{"compound": "defect chalcopyrite CdGa2S4", "space_group": "I-4", "system": "at 3 GPa", "experimental value": "CdGa2S4 (I-4) at ambient pressure: electron mass 0.19 m_e (single crystal, in the basal plane, 10 K, analysis of measured exciton spectra)", "method": "DFT (PBEsol)", "CBM effective mass [m_e]": 0.22}
{"compound": "NaTl-type LiZn", "experimental value": "volume 15.14 Å³/atom (diffraction)", "method": "PBE+D3(BJ)", "average volume per atom [Å3/atom]": 14}
{"compound": "In", "space_group": "I4/mmm", "system": "+1% biaxial strain in the (001) plane", "experimental value": "unstrained In (I4/mmm): resistivity 8.8 μΩ cm (295 K, as compiled by Gall)", "method": "DFT (PBEsol)", "bulk resistivity at room temperature [uOhm cm]": 8}
{"compound": "ScCuS2", "space_group": "P3m1", "system": "-0.8% uniaxial strain along [0001]", "method": "GLLB-SC", "CBM effective mass [m_e]": 0.81}
{"compound": "γ-TiAl", "space_group": "P4/mmm", "system": "at 8 GPa", "method": "DFT (PBEsol)", "remark": "without LO-TO splitting", "ω_max(Γ) [cm^-1]": 347}
{"compound": "V3N", "space_group": "P6322", "method": "DFT (PBEsol)", "formation energy per atom [eV atom⁻¹]": -0.8}
{"compound": "Nb3Sb", "space_group": "Pm-3n", "experimental value": "volume 18.24 Å³/atom (diffraction)", "method": "DFT (PBEsol)", "average volume per atom [Å3/atom]": 18}
{"compound": "RbO3Br", "space_group": "R3m", "system": "+1% biaxial strain in the (0001) plane, other dimensions held", "method": "HSE06@PBE", "computed band gap [eV]": 5.3}
{"compound": "TiWRuAg", "space_group": "P4mm", "method": "MACE-MPA-0 (machine-learned potential)", "remark": "doubtful: it relaxed to a cell whose proportions differ from the given one's by over 8%", "Hill-averaged shear modulus G_H [GPa]": 52.46, "polycrystalline Young's modulus (Hill) [GPa]": 143.7, "stiffness matrix element C11 [GPa]": 247.0, "stiffness matrix element C12 [GPa]": 189.9, "stiffness matrix element C13 [GPa]": 162.4, "stiffness matrix element C33 [GPa]": 181.9}
{"compound": "marcasite-type iron diselenide", "space_group": "Pnnm", "experimental value": "band gap 0.9 eV", "method": "hybrid DFT (HSE06)", "computed band gap [eV]": 1.5}
{"compound": "HfVCSi", "space_group": "P4/mmm", "method": "PET-OMat-S (machine-learned potential)", "average volume per atom [Å3/atom]": 14}
{"compound": "Y2SeS", "space_group": "P4/mmm", "method": "DFT (PBEsol)", "crystal density [g/cm³]": 5.530, "⟨d_NN⟩ [Å]": 2.788, "S–neighbour distance averaged over the 6 closest atoms [Å]": 2.789, "Se–neighbour distance averaged over the 6 closest atoms [Å]": 2.789}
{"compound": "KO3Br", "space_group": "R3m", "system": "(0001)-plane biaxial strain: +3.6%", "method": "DFT (PBEsol)", "remark": "without LO-TO splitting", "ω_max(Γ) [cm^-1]": 769}
{"compound": "MoVC", "space_group": "P3m1", "system": "lattice fixed to that of TaVC", "method": "DFT (LDA)", "density of states N(E) averaged over approximately E_F ± 0.2 eV [states/eV per atom]": 0.521, "average Fermi velocity [10⁵ m/s]": 4.331}
{"compound": "Ti2CuAg", "space_group": "P4/mmm", "method": "DFT (r2SCAN)", "density of states N(E) averaged over approximately E_F ± 0.2 eV [states/eV per atom]": 1.286}
{"compound": "TaSiC2", "space_group": "P-4m2", "method": "PET-OMAD-S (machine-learned potential)", "Hill-averaged shear modulus G_H [GPa]": 70.44, "polycrystalline Young's modulus (Hill) [GPa]": 189.5, "stiffness matrix element C11 [GPa]": 342.5, "stiffness matrix element C12 [GPa]": 104.7, "stiffness matrix element C13 [GPa]": 156.6, "stiffness matrix element C33 [GPa]": 315.2}